We ran vdW-DF3-opt1 on CrB4 (space group Immm) (-0.8% biaxial strain in the (001) plane) and found that its volume is 7.3 Å³/atom. As measured, unstrained CrB4 (Immm) has a volume of 7.48 Å³/atom (293 K, diffraction).
We ran DFT-PBEsol on YLuV2O8 (space group I-4) and found that its volume is 11.4 Å³/atom.
We ran SCAN+rVV10 on CsKIn2Pb2 (space group P4mm) and found that its volume is 36.8 Å³/atom.
When ZrSn<sub>2</sub>S<sub>3</sub>Se<sub>3</sub> (space group P3m1) (+0.75% [11-20] uniaxial strain) is calculated with sX-LDA, the volume is 23.8 Å³/atom.
We ran TM on GeS2 (space group I-42d) and found that its volume is 22.9 Å³/atom. Experimentally, it has a volume of 22.88 Å³/atom (diffraction).
When Ta3Mn (space group P4/mmm) is calculated with BLYP, the volume is 16.8 Å³/atom.
We ran HISS on CdZn2Se3 (space group P3m1) (at 4.5 GPa) and found that its volume is 23.0 Å³/atom.
When Cs2AuAs (space group Cmcm) (at 2 GPa) is calculated with DFT-PBEsol, the volume is 32.0 Å³/atom.
When MgAs2 (space group I4122) is calculated with revTPSS, the volume is 24.0 Å³/atom.
When In<sub>3</sub>Al<sub>2</sub>As<sub>4</sub>Sb (space group Imm2) is calculated with DFT-PBEsol, the volume is 27.1 Å³/atom.
When Cu<sub>3</sub>AsSe<sub>4</sub> (space group P-43m) (1 GPa) is calculated with DFT (LDA), the volume is 20.5 Å³/atom.
We ran DFT-r2SCAN on Al2Ga2GeSb2Te (space group C2) and found that its volume is 28.0 Å³/atom.
When Sc2InN3 (space group P-3m1) is calculated with PET-MAD-S 1.6+D3(BJ) (machine-learned potential), the volume is 11.6 Å³/atom.
When TaVN<sub>2</sub> (space group P31m) is calculated with DFT-PBEsol, the volume is 10.2 Å³/atom.
We ran DFT-PBEsol on CsLiSe (space group P4/nmm) and found that its volume is 27.9 Å³/atom.
When Ga<sub>5</sub>As<sub>2</sub>Sb<sub>3</sub> (space group I-4m2) is calculated with DFT (LDA), the volume is 25.5 Å³/atom.